Computed values

Crystal; Symmetry; System; Method; Remark; Result; experiment
RuCo; Pmma; -; BEEF-vdW; -; "DOS within ~0.2 eV of E_F 1.271 states/eV per atom; ⟨v_F⟩ 2.947 10⁵ m/s; DOS spin polarization near E_F 12.60 %; highest spin moment of any atom 0.890 μ_B"; -
MoRh6Ga; P4/mmm; [100] axis strained uniaxially by +2.4%; r2SCAN+SOC; -; DOS within ~0.2 eV of E_F 0.633 states/eV per atom; -
CuInSn6; R-3; [1-100] axis strained uniaxially by -3.6%; r2SCAN+SOC; doubtful; DOS within ~0.2 eV of E_F 0.374 states/eV per atom; -
TiV2Cr; Fm-3m; -; LAK; -; "DOS within ~0.2 eV of E_F 1.629 states/eV per atom; ⟨v_F⟩ 3.249 10⁵ m/s"; -
PtRh3Al4; Im-3m; -; HISS; -; DOS within ~0.2 eV of E_F 0.344 states/eV per atom; -
YNi2Zn; Pmma; -; LDA; -; DOS within ~0.2 eV of E_F 0.705 states/eV per atom; -
Sc5Ru4In; P4/mmm; -; r2SCAN-L; -; DOS within ~0.2 eV of E_F 0.592 states/eV per atom; -
rock-salt plutonium antimonide; -; -; LDA; -; "DOS within ~0.2 eV of E_F 4.504 states/eV per atom; ⟨v_F⟩ 0.625 10⁵ m/s; DOS spin polarization near E_F 97.70 %; highest spin moment of any atom 4.949 μ_B; relative energy vs. the Pm-3m polymorph -9.44 meV/atom"; ordered moment = 0.75 μB (single crystal, for Pu, neutron diffraction)
Pd3Sn; Fm-3m; in the Cu3Sn lattice; r2SCAN; -; "DOS within ~0.2 eV of E_F 0.344 states/eV per atom; ⟨v_F⟩ 9.896 10⁵ m/s"; -
Co5Pd2; C2/m; -; WC; -; "DOS within ~0.2 eV of E_F 0.964 states/eV per atom; DOS spin polarization near E_F -73.35 %; highest spin moment of any atom 1.756 μ_B"; -
Mo4NiGaC2; P-6m2; -; mBEEF; -; DOS within ~0.2 eV of E_F 0.738 states/eV per atom; -
Ti5Mo4Ni; P4/mmm; -; PBEsol; -; DOS within ~0.2 eV of E_F 1.256 states/eV per atom; -
WCo; Pmma; -; PBEsol; -; "DOS within ~0.2 eV of E_F 0.831 states/eV per atom; ⟨v_F⟩ 4.012 10⁵ m/s; Hill shear modulus 109.3 GPa; isotropic Young's modulus in the Voigt–Reuss–Hill (VRH) scheme 293.2 GPa; Poisson's ratio (Voigt–Reuss–Hill average) 0.341; longitudinal wave velocity of the polycrystalline aggregate 5.346 km/s"; -
Sc2Mg3Ge; Pm; in the Sc2Pb3Ge lattice; MGGAC; -; DOS within ~0.2 eV of E_F 0.388 states/eV per atom; -
TaMnPd6; P4/mmm; at 10 GPa; r2SCAN; -; "DOS within ~0.2 eV of E_F 0.281 states/eV per atom; DOS spin polarization near E_F 19.60 %; Hill shear modulus 101.8 GPa; isotropic Young's modulus in the Voigt–Reuss–Hill (VRH) scheme 267.5 GPa; stiffness matrix element C11 332.0 GPa; stiffness matrix element C12 198.2 GPa"; -
V2Al; I4/mmm; -; PBEsol; -; "DOS within ~0.2 eV of E_F 0.899 states/eV per atom; ⟨v_F⟩ 2.880 10⁵ m/s; Hill shear modulus 97.50 GPa; isotropic Young's modulus in the Voigt–Reuss–Hill (VRH) scheme 243.0 GPa; stiffness matrix element C11 253.9 GPa; stiffness matrix element C12 138.7 GPa"; -
Rh4Pt; R-3m; -; rMS-RPBEl; -; DOS within ~0.2 eV of E_F 1.280 states/eV per atom; -
Zr6PdSe2; P-62m; -; HSE06; -; DOS within ~0.2 eV of E_F 0.389 states/eV per atom; -
Rh2Mg2Sn; P-3m1; -; LDA (VWN); -; DOS within ~0.2 eV of E_F 0.454 states/eV per atom; -
Fe4PtNi; Cmmm; +1.6% biaxial strain in the (001) plane; r2SCAN; -; "DOS within ~0.2 eV of E_F 0.726 states/eV per atom; DOS spin polarization near E_F -58.94 %; highest spin moment of any atom 2.914 μ_B"; -
Ir4ZnGa3; P4/mmm; -; PBEsol; -; DOS within ~0.2 eV of E_F 0.174 states/eV per atom; -
NbMo2CrN4; P3m1; -; r2SCAN; -; DOS within ~0.2 eV of E_F 0.528 states/eV per atom; -
Sr2PtNiO6; R-3; -; PBEsol; -; DOS within ~0.2 eV of E_F 0.634 states/eV per atom; -
Hf2FeIn; P4/mmm; -; WC; -; DOS within ~0.2 eV of E_F 0.966 states/eV per atom; -
V2CuSi; Ama2; in the V2CuGa lattice; PBEsol; doubtful; DOS within ~0.2 eV of E_F 0.888 states/eV per atom; -
TiMoPtSi3; Amm2; -; optB88-vdW; -; DOS within ~0.2 eV of E_F 0.573 states/eV per atom; -
cobalt digermanide; P42/mnm; (001) plane strained biaxially by +3%; AM05; -; "DOS within ~0.2 eV of E_F 0.646 states/eV per atom; strain energy per atom 17.78 meV/atom; average in-plane normal stress (+ tensile, − compressive) 5.541 GPa"; -
AgZn5; Cmmm; (001) plane strained biaxially by +1.2%; vdW-DF-cx; -; DOS within ~0.2 eV of E_F 0.281 states/eV per atom; -
AgSb2Se4; R-3m; in the AgSb2Te4 lattice; LDA; -; DOS within ~0.2 eV of E_F 0.471 states/eV per atom; -
ZrSnSe2Te2; P2/m; -; rVV10; -; "DOS within ~0.2 eV of E_F 0.449 states/eV per atom; Hill shear modulus 10.72 GPa; isotropic Young's modulus in the Voigt–Reuss–Hill (VRH) scheme 28.95 GPa; Poisson's ratio (Voigt–Reuss–Hill average) 0.351"; -
full-Heusler FeCo2Ga; -; -; HSE06; -; "DOS within ~0.2 eV of E_F 0.720 states/eV per atom; DOS spin polarization near E_F -65.17 %; highest spin moment of any atom 3.217 μ_B; Poisson's ratio (Voigt–Reuss–Hill average) 0.230; longitudinal wave velocity of the polycrystalline aggregate 4.688 km/s; polycrystalline transverse sound velocity 2.778 km/s"; -
kotulskite (palladium monotelluride); P63/mmc; -; PBEsol; -; "DOS within ~0.2 eV of E_F 0.474 states/eV per atom; ⟨v_F⟩ 6.016 10⁵ m/s"; -